{"compound": "In₃FeY₇Er₃", "space_group": "P6₃/mmc", "method": "DFT (PBE)", "ΔHf [eV atom⁻¹]": -0.28}
{"compound": "MoSSe", "system": "sheet, +1.5% uniaxial strain in its plane, at right angles to a shortest lattice vector, other dimensions held", "method": "GFN1-xTB (tight binding)", "effective mass of electrons [m_0]": 0.56}
{"compound": "Ta₂MnKO₇", "space_group": "Pmc2₁", "method": "DFT (r2SCAN)", "calculated Eg sampled on the k-grid (possibly larger than the full-zone gap, set to 0 when less than 0.1 eV) [eV]": 0.45}
{"compound": "GaAlO₃", "space_group": "R3c", "system": "+2% biaxial (112̄0) strain at constant perpendicular cell length", "method": "PBE+D3(BJ)", "calculated energy gap [eV]": 3.57, "experiment": "GaAlO3 (alloy, R-3c): band gap 6.45 eV (film, XPS energy-loss onset)"}
{"compound": "Al₁₂Hf₃Sc", "space_group": "P4mm", "system": "under uniaxial strain of -2% in the [001] direction", "method": "DFT (PBE)", "volume per atom [Å³ per atom]": 17.1}
{"compound": "GaAuGeTe₄", "space_group": "C2", "method": "DFT (PBE)", "a-axis length [angstrom]": 8.658, "cell length b [angstrom]": 11.89, "c-axis lattice parameter [angstrom]": 6.121, "mass per unit volume [g cm⁻³]": 6.330, "mean nearest-neighbor separation [angstrom]": 2.677}
{"compound": "Al₂PbTe₄", "space_group": "I422", "method": "rev-vdW-DF2", "ΔHf [eV atom⁻¹]": -0.50}
{"compound": "ReSnS₂Se₂", "space_group": "P3m1", "method": "DFT (r2SCAN)", "density of states N(E) averaged over approximately EF ± 0.4 eV [states/eV per atom]": 0.371}
{"compound": "YTaO4", "space_group": "P21/c", "method": "DFT (PBE)", "volume per atom [Å³ per atom]": 12.7, "experiment": "YTaO4 (P2/c): volume 12.21 Å³/atom (diffraction)"}
{"compound": "lithium hydroxide", "space_group": "P4/nmm", "system": "(001) biaxial strain, ε = -2%", "method": "rev-vdW-DF2", "directionally averaged hole effective mass (harmonic mean) [m_0]": 1.833, "energy relative to the unstrained structure [meV atom⁻¹]": 2.319, "mean biaxial stress (tension positive) [GPa]": -1.711}
{"compound": "Sn₃Ge₄Te₇", "space_group": "C2/m", "system": "(010) biaxial strain, ε = -1.5%", "method": "DFT (PBE)", "calculated energy gap [eV]": 0.00}
{"compound": "SiC", "space_group": "P-6m2", "system": "+2% uniaxial strain along [1-100]", "method": "LAK", "effective mass of electrons [m_0]": 0.45, "experiment": "unstrained SiC (phase not stated): electron mass 0.6 m_e"}
{"compound": "TiPdSi2", "space_group": "P21/m", "system": "at 6 GPa", "method": "DFT (PBEsol)", "a-axis length [angstrom]": 4.827, "cell length b [angstrom]": 3.501, "c-axis lattice parameter [angstrom]": 6.703, "mass per unit volume [g cm⁻³]": 6.178, "mean nearest-neighbor separation [angstrom]": 2.396, "shortest Ti–neighbor distance in the first coordination shell [angstrom]": 2.522}
{"compound": "strontium titanate", "space_group": "P4mm", "method": "GW (G₀W₀@PBEsol)", "calculated energy gap [eV]": 3.46, "experiment": "SrTiO3 (perovskite, Pm-3m): band gap 3.3 eV"}
{"compound": "TaMo2ReS8", "space_group": "Pmm2", "method": "PET-MAD-S 1.6+D3(BJ) (machine-learned potential)", "lowest optical-branch frequency at the BZ center (negative for an imaginary mode) [cm^-1]": 30.87}
{"compound": "AsB₃O₆", "space_group": "C2", "method": "DFT (r2SCAN)", "shortest As–neighbor distance in the first coordination shell [angstrom]": 1.771, "longest center-to-vertex distance in the As coordination polyhedron [angstrom]": 1.771}
{"compound": "CuPt-ordered Ga₂PAs", "method": "DFT (PBEsol)", "remark": "without LO-TO splitting", "highest Γ-point phonon frequency [cm^-1]": 350}
{"compound": "HgCd₃Te₄", "space_group": "Cm", "method": "DFT (PBEsol)", "shortest Te–neighbor distance in the first coordination shell [angstrom]": 2.811, "longest center-to-vertex distance in the Te coordination polyhedron [angstrom]": 2.821}
{"compound": "Ag5CuSn2", "space_group": "Pmm2", "system": "-1% biaxial strain in the (100) plane", "method": "DFT (PBE)", "volume per atom [Å³ per atom]": 18.8}
{"compound": "β-Si3N4", "space_group": "P63/m", "system": "started as P63", "method": "DFT (PBE)", "remark": "without LO-TO splitting", "highest Γ-point phonon frequency [cm^-1]": 1029, "experiment": "highest zone-centre phonon 1047 cm⁻¹ (Raman)"}
{"compound": "AlInAsSb", "space_group": "R3m", "system": "external pressure of 0.5 GPa", "method": "DFT (PBE)", "volumetric strain [%]": -1.003}
{"compound": "Bi₂GdO₄I", "space_group": "P4/mmm", "system": "external pressure of 4 GPa", "method": "DFT (PBEsol)", "volumetric strain [%]": -5.223}
{"compound": "ZnMgO₂", "space_group": "P3m1", "method": "DFT (r2SCAN)", "ΔHf [eV atom⁻¹]": -2.25}
{"compound": "AlCl3", "system": "sheet, +1% biaxial strain in its plane", "method": "PBE0@PBE", "calculated energy gap [eV]": 7.89}